Experimentally, CdAs2 (I4122) has a = 7.95, c = 4.68 Å (tetragonal) and a density of 5.8 g/cm³ (directly measured). DFT (PBEsol) gives CdAs2 in I4122 a lattice constant a of 7.957 Å, a lattice constant c of 4.674 Å, a density of 5.886 g/cm³, a mean distance to the nearest neighbour of 2.533 Å, a shortest distance from As to its first shell of neighbours of 2.453 Å and a longest distance from As to its first shell of neighbours of 2.692 Å.
rev-vdW-DF2 gives gamma-TiCu in P4/nmm a density of states within about 0.2 eV of the Fermi level of 0.604 states/eV per atom and a mean Fermi velocity of 3.738 10⁵ m/s.
DFT (PBEsol) gives RuCu2Al in F-43m (remark: doubtful) a density of states within about 0.2 eV of the Fermi level of 0.364 states/eV per atom.
When CaO (Fm-3m) is measured, the shear modulus is 80.59 GPa (lime, 298 K), the Young's modulus is 181 GPa (polycrystal, 273 K), the C11 is 224 GPa (lime, single crystal, 298 K), the C12 is 61 GPa (rock-salt, single crystal, 300 K), the C44 is 80.6 GPa (cubic) and the Poisson's ratio is 0.212 (rock salt, 298 K, Hill average of single-crystal constants, ultrasonic pulse). DFT (PBE) gives CaO a shear modulus (Hill average) of 74.30 GPa, a Young's modulus (Hill average) of 180.6 GPa, an elastic constant C11 of 202.2 GPa, an elastic constant C12 of 57.63 GPa, an elastic constant C44 of 75.67 GPa and a Poisson's ratio (Hill average) of 0.215.
In experiments on CdS (P63mc), the shear modulus is 15 GPa, the Young's modulus is 42 GPa, the C11 is 84.32 GPa (quoted from Bolef et al.), the C12 is 52.08 GPa (hexagonal, single crystal, 298 K) and the C13 is 48 GPa (wurtzite, single crystal, isothermal, static bending and torsion). DFT (PBEsol) gives hexagonal CdS a shear modulus (Hill average) of 17.31 GPa, a Young's modulus (Hill average) of 47.50 GPa, an elastic constant C11 of 86.02 GPa, an elastic constant C12 of 52.73 GPa and an elastic constant C13 of 45.40 GPa.
DFT-LDA predicts that GeSi3 in R3m has a volume of 20.1 Å³ per atom.
PET-OMat-S (machine-learned potential) predicts that RuCuAl2 in P4/mmm (remark: without LO-TO splitting) has a highest zone-center phonon frequency of 413 cm⁻¹.
DFT (PBEsol) predicts that ordered Al0.75In0.25P in P-43m has a density of 3.076 g/cm³, a mean distance to the nearest neighbour of 2.395 Å, a lattice constant a of 5.567 Å, a mean distance from In to its 4 nearest neighbours of 2.514 Å and a mean distance from Al to its 4 nearest neighbours of 2.378 Å.